C$_{14}$H$_{18}$Cu$_2$N$_2$O$_{14}$ (space group P$\bar{1}$, No. 2) by r2SCAN+rVV10 => mean Bader basin volume (N) 12.4 Å³, mean Bader basin volume (H) 3.2 Å³, mean Bader basin volume (Cu) 9.6 Å³, mean Bader basin volume (C) 8.5 Å³, mean Bader basin volume (O) 16.7 Å³
SnGa$_2$AuBa (space group Imm2, No. 44) by r2SCAN => absorption of a small sphere in water (400 to 700 nm) 15 μm²/μm³, absorption of a small sphere in water (700 to 1350 nm) 5.4 μm²/μm³
AgRhSr$_2$ (space group P2$_1$/m, No. 11) by r2SCAN => formation energy -0.2 eV/atom
Sn$_3$TiO$_8$ (space group Immm, No. 71) by r2SCAN => hole mass (along b) 1.5 m_e, hole mass (along c) 1.6 m_e, hole mass (along a) 2.0 m_e
Sn$_4$Pt$_3$Sr$_2$Ge (space group P$\bar{4}$m2, No. 115) by r2SCAN => mean Bader charge (Sr) 1.44 e, mean Bader charge (Pt) -1.38 e, mean Bader charge (Sn) 0.41 e, mean Bader charge (Ge) -0.40 e
ScRbFr$_2$At$_6$ (space group Fm$\bar{3}$m, No. 225) by r2SCAN+rVV10 => formation energy -1.4 eV/atom
In$_2$Zn$_2$Mg$_3$ (space group C2/m, No. 12) by r2SCAN (remark: metallic, and in good metals electrons carry most of the heat) => bulk over shear modulus 2.14, longitudinal sound speed 4.02 km/s, transverse sound speed 2.16 km/s, mean sound speed 2.41 km/s, Debye temperature 261 K, minimum lattice thermal conductivity 0.61 W/(m K)
C$_4$H$_8$N$_{10}$O$_2$ (space group P$\bar{1}$, No. 2) by r2SCAN+rVV10 => volume 9 Å³/atom [expt.: volume 9.41 Å³/atom (296 K, diffraction)]
MnCu$_2$S$_3$ (space group Fdd2, No. 43) by r2SCAN (remark: metallic, and in good metals electrons carry most of the heat) => bulk over shear modulus 4.10, longitudinal sound speed 4.91 km/s, transverse sound speed 2.11 km/s, mean sound speed 2.38 km/s, Debye temperature 269 K, minimum lattice thermal conductivity 0.73 W/(m K)
InPtPdBa$_6$ (space group P312, No. 149) by r2SCAN => interband ε2 (3 eV) 3.3, interband ε2 (5 eV) 2.6
Ge$_3$Te$_4$ (space group C2/m, No. 12) by r2SCAN+rVV10 => states at the Fermi level per eV per atom of its element (Ge 4s) 0.17, states at the Fermi level per eV per atom of its element (Ge 4p) 0.092, states at the Fermi level per eV per atom of its element (Te 5s) 0.010, states at the Fermi level per eV per atom of its element (Te 5p) 0.39
CsAl(NH2)4 (space group P4/n) by r2SCAN+rVV10 => elastic constant (C11) 36.5 GPa, elastic constant (C12) 12.7 GPa, elastic constant (C13) 12.2 GPa, elastic constant (C33) 30.4 GPa, elastic constant (C44) 12.7 GPa, elastic constant (C66) 14.4 GPa